First-principles data

MnZnO2 (P-6m2), (11-20) slab, 7.1 Å thick film / WC (remark: not the ground state) / E_vac − E_F 3.19 eV
InGa5Al2P8 (I-4) / DFT (PBEsol) / atomic volume 20.8 Å³/atom
TiMoS2Te2 (P3m1) / DFT-LDA / electronic DOS in a window of about ±0.4 eV centered on the Fermi energy 0.446 states/eV per atom
AuGaTe2 (P3m1), (11-20) surface, 4.4 Å film / DFT-LDA / mean NN distance 2.568 Å / separation of the film's two opposite outermost atomic planes 3.429 Å / shortest interatomic distance 2.556 Å
Co3NiSi8 (Cmmm), neutral v_Co center (site 2 of 2), simulation box of 24 atoms / DFT (PBE) / electronic DOS in a window of about ±0.4 eV centered on the Fermi energy 0.281 states/eV per atom
YAl2N3 (Cmc21), (110) slab, 15.0 Å thick film / DFT-LDA / electron affinity χ 1.87 eV
NbMo5 (Cmmm), (010) slab, 20.0 Å thick film / DFT (PBEsol) / E_vac − E_F 4.64 eV
Si5GeAs3P3, sheet / DFT (PBE) / theoretical energy band gap 1.67 eV
CsRb4Ca2As3 (I4/mmm), (100) slab, 10.9 Å thick film / r2SCAN meta-GGA / surface energy per unit area 0.31 J/m^2
InAlO3 (R32) / HSE06 hybrid DFT / theoretical max. energy gap near E_F 4.217 eV / theoretical occupied-unoccupied gap 4.217 eV
copper diphosphide (P21/c), Ag_Cu center, substitution level 1/8 / DFT (PBEsol) / lattice parameter a 5.790 Å / cell length b 4.795 Å / unit cell dimension c 7.477 Å / average bond length at the dopant site (5 nearest neighbors) 2.492 Å / change in average atomic volume 2.163 %
SnSTe (P3m1), free-standing 2D crystal, 1 ML / PBE+D3(BJ) / energy of cleavage 0.40 J/m^2
Nb2AsP (Imm2), (010) slab, 5.1 Å thick film / DFT (PBEsol) / mean NN distance 2.496 Å / separation of the film's two opposite outermost atomic planes 3.401 Å / shortest interatomic distance 2.444 Å
SnSiO4 (P2), N_O center (site 2 of 6), with 4.17% nitrogen / DFT (PBE) / average distance from the impurity site to its closest neighbour 1.797 Å / change in average atomic volume -0.789 %
AlIn3P2AsSb (Pmm2) / DFT (PBEsol) / atomic volume 26.8 Å³/atom
NiClI (R3m), free-standing 2D crystal, 3 monolayers / MACE-MPA-0+D3(BJ) (machine-learned potential) / energy of cleavage 0.31 J/m^2
Na3Cl2Br (P-6m2) / PBEsol+D3 (remark: without LO-TO splitting) / highest optical phonon frequency at Γ 249 1/cm
Sn3CSi20 (P3m1) / DFT (PBE) / theoretical energy band gap 0.00 eV
β-Ga2O3 (C2/m), (100) surface, 11.9 Å film / HSE06@PBE / theoretical energy band gap 3.95 eV [observed: bulk Ga2O3 (β, C2/m): optical gap 4.7 eV (single crystal, (100) face, UV transmission)]
Hf5CN4 (I4/m), (110) slab, 15.3 Å thick film / vdW-DF-cx / E_vac − E_F 2.31 eV
TiNiGe (Pnma) / DFT (PBEsol) / lattice parameter a 6.177 Å / cell length b 3.709 Å / unit cell dimension c 7.074 Å [observed: a = 6.244, b = 3.747, c = 7.147 Å (powder, experimental cell quoted from ICSD 53862, on the paper's own axes)]
orthorhombic dicalcium stannide, (001) slab, 14.4 Å thick film / r2SCAN meta-GGA / theoretical energy band gap 0.00 eV [observed: bulk Ca2Sn (Pnma): band gap 0.9 eV (298 K, from conductivity slope or optical absorption edge, not stated which)]
CdBiS2Cl (Pnma) / DFT (PBEsol) / atomic volume 23.2 Å³/atom [observed: volume 23.76 Å³/atom (293 K, diffraction)]
CuPt-ordered Ga2PAs (R3m), (11-20) slab, 8.0 Å thick film / PBE+D3 / electron affinity χ 3.99 eV
Ge3C (P3m1), (11-20) slab, 3.6 Å thick film / DFT (PBEsol) / E_vac − E_F 4.56 eV
HfTaC2 (R-3m), neutral v_Ta center, simulation box of 28 atoms / DFT (PBEsol) / mean outward relaxation of the nearest neighbours around the defect 0.093 Å / maximum host-atom displacement 0.101 Å
ZrMo2WTe8 (Pm) / DFT (PBEsol) / electronic DOS in a window of about ±0.4 eV centered on the Fermi energy 0.511 states/eV per atom
C14 ZrMn2, (10-10) slab, 4.2 Å thick film / DFT (PBEsol) / electronic DOS in a window of about ±0.2 eV centered on the Fermi energy 1.387 states/eV per atom / degree of spin polarisation around E_F -7.33 % / highest spin magnetic moment among all atomic sites 3.145 μ_B
MgZnSi2N4 (P21) / DFT (PBE) / theoretical energy band gap 3.51 eV
Ir3Ni2 (C2/m), (100) slab, 7.5 Å thick film / DFT (PBEsol) / E_vac − E_F 5.47 eV
BeCo2Si (Fm-3m), (110) slab, 5.6 Å thick film / DFT-LDA / electronic DOS in a window of about ±0.2 eV centered on the Fermi energy 0.748 states/eV per atom
Ti2Pd3 (Cmcm) / DFT (PBE) / electronic DOS in a window of about ±0.2 eV centered on the Fermi energy 0.843 states/eV per atom